Simulation summary

- Hg₂GeO₄ [#70]: r2SCAN V/N 14.8 A^3/atom; vs lab value: volume 14.35 Å³/atom (diffraction)
- Pr₃Au₆Sn₅ intermetallic [#59]: r2SCAN V/N 23.3 A^3/atom
- Rh₄Hg₂B₃ (rhodium mercury boride) [#38]: r2SCAN+rVV10 V/N 13.1 A^3/atom
- LaRu₃B₂ (lanthanum ruthenium boride) [#191]: PBEsol V/N 13.3 A^3/atom; vs lab value: volume 13.63 Å³/atom (diffraction)
- antiperovskite Ca₃AuN: PBE V/N 22.6 A^3/atom; vs lab value: volume 22.42 Å³/atom (diffraction)
- TiIrGe (titanium iridium germanide) [#62]: r2SCAN V/N 15.2 A^3/atom
- TaReO₆ (tantalum rhenium oxide) [#2], without spin polarization: r2SCAN+rVV10 V/N 12.9 A^3/atom
- Cu₂HfCl₆ (copper hafnium chloride) [#147]: rev-vdW-DF2 V/N 22.9 A^3/atom
- Pt₂BiSb (platinum bismuth antimonide) [#187]: r2SCAN+rVV10 V/N 21.7 A^3/atom
- Os₃IrB₄ (osmium iridium boride) [#187]: r2SCAN V/N 10.4 A^3/atom
- BaTh4Pt5 [Cmcm]: r2SCAN+rVV10 V/N 25.2 A^3/atom
- Li₂LaIrH₈ (lithium lanthanum iridium hydride) [#147]: r2SCAN V/N 9.4 A^3/atom
- Al₂As₂O₇ [#8], without spin polarization: r2SCAN V/N 10.9 A^3/atom
- HfZrGa₃Bi intermetallic [#63]: r2SCAN V/N 19.9 A^3/atom
- Th₃Al₆H (thorium aluminum hydride) [#156]: r2SCAN V/N 21.0 A^3/atom
- La₃Cr₂N₆ (lanthanum chromium nitride) [#12]: r2SCAN V/N 13.6 A^3/atom
- ScRhTe [F-43m]: r2SCAN+D4 V/N 20.4 A^3/atom
- BaRh₂P₂ (barium rhodium phosphide) [#139]: r2SCAN V/N 19.8 A^3/atom
- MgAl2S4 [Fd-3m]: r2SCAN V/N 18.9 A^3/atom; vs lab value: MgAl2S4 (Pnma): volume 19.10 Å³/atom (diffraction)
- Ni₂Ga intermetallic [#12]: r2SCAN V/N 11.4 A^3/atom
- indium monoiodide [#225]: r2SCAN V/N 42.4 A^3/atom; vs lab value: InI (Cmcm): volume 37.35 Å³/atom (diffraction)
- YbAuZn intermetallic [#62]: r2SCAN V/N 20.3 A^3/atom
- VIrSb (vanadium iridium antimonide) [#216]: r2SCAN V/N 18.8 A^3/atom
- RbScO₂ (rubidium scandium oxide) [#194]: r2SCAN V/N 14.6 A^3/atom; vs lab value: volume 14.63 Å³/atom (diffraction)